Computed values

r2SCAN run on hexagonal S1 Sb3 Sc5 [P63/mcm, No. 193] finished: net magnetic moment μ = 0.00 μB per atom
r2SCAN+rVV10 run on monoclinic Cl11 Fe1 La6 [C2/m, No. 12] finished: net magnetic moment μ = 0.00 μB per atom
r2SCAN run on orthorhombic Ba6 Ga5 [Immm, No. 71] finished: net magnetic moment μ = 0.10 μB per atom
r2SCAN+rVV10 run on triclinic UC10O2N2H10Cl4 [P-1, No. 2] finished: net magnetic moment μ = 0.00 μB per atom
r2SCAN run on Sc5Sn2Sb [I4/mcm] finished: net magnetic moment μ = 0.30 μB per atom
r2SCAN run on rhombohedral Cr1 K1 Se2 [R3m, No. 160] finished: net magnetic moment μ = 0.75 μB per atom [experiment: Cr1 K1 Se2 (R-3m): saturation moment per atom 0.6825 μB (in a saturating field, 2 K, vibrating-sample magnetometry)]
r2SCAN run on hexagonal Ge1 N2 V4 Zn1 [P-6m2, No. 187] finished: net magnetic moment μ = 0.00 μB per atom
r2SCAN+U run on monoclinic F4 Mg1 Mn1 [P21/c, No. 14] finished: net magnetic moment μ = 0.00 μB per atom
r2SCAN run on LaMn2As2 [I4/mmm] finished: net magnetic moment μ = 0.00 μB per atom
r2SCAN+rVV10 run on tetragonal Ba4 Np3 S10 [I4/mmm, No. 139] finished: net magnetic moment μ = 0.00 μB per atom
r2SCAN run on orthorhombic Sn2 Ta3 Ti3 [Pmm2, No. 25] finished: net magnetic moment μ = 0.45 μB per atom
r2SCAN+U run on orthorhombic Co1 Ge1 O4 Zn1 [Cmcm, No. 63] finished: net magnetic moment μ = 0.00 μB per atom
r2SCAN run on trigonal Al1 Hf3 Mn8 [P3m1, No. 156] finished: net magnetic moment μ = 0.00 μB per atom
r2SCAN run on monoclinic Ni8 Pd1 Pt6 [C2/m, No. 12] finished: net magnetic moment μ = 0.63 μB per atom
r2SCAN run on hexagonal C1 Ca1 Ni3 Rh1 [P6/mmm, No. 191] finished: net magnetic moment μ = 0.00 μB per atom
r2SCAN run on triclinic Mn5 Rb1 S8 [P1, No. 1] finished: net magnetic moment μ = 0.29 μB per atom
r2SCAN run on monoclinic Fe3 Pt4 Ta2 [C2/m, No. 12] finished: net magnetic moment μ = 0.93 μB per atom
r2SCAN+U run on Co3SnO8 [P63mc] finished: net magnetic moment μ = 0.25 μB per atom
r2SCAN run on tetragonal Co2 Ir2 Ta1 Zn2 Zr1 [P-4m2, No. 115] finished: net magnetic moment μ = 0.00 μB per atom
r2SCAN run on Cs3GdF6 [I4/m] finished: net magnetic moment μ = 0.70 μB per atom
r2SCAN+U+rVV10 run on monoclinic Br8 Ca2 Mn1 Sr1 [P2/m, No. 10] finished: net magnetic moment μ = 0.00 μB per atom
r2SCAN run on orthorhombic Co1 In4 La1 [Pmma, No. 51] finished: net magnetic moment μ = 0.00 μB per atom
r2SCAN run on orthorhombic Ga1 Ir1 Ti2 [Cmmm, No. 65] finished: net magnetic moment μ = 0.00 μB per atom
r2SCAN+U+rVV10 run on monoclinic Cl5 Fe1 Mg1 [C2/c, No. 15] finished: net magnetic moment μ = 0.00 μB per atom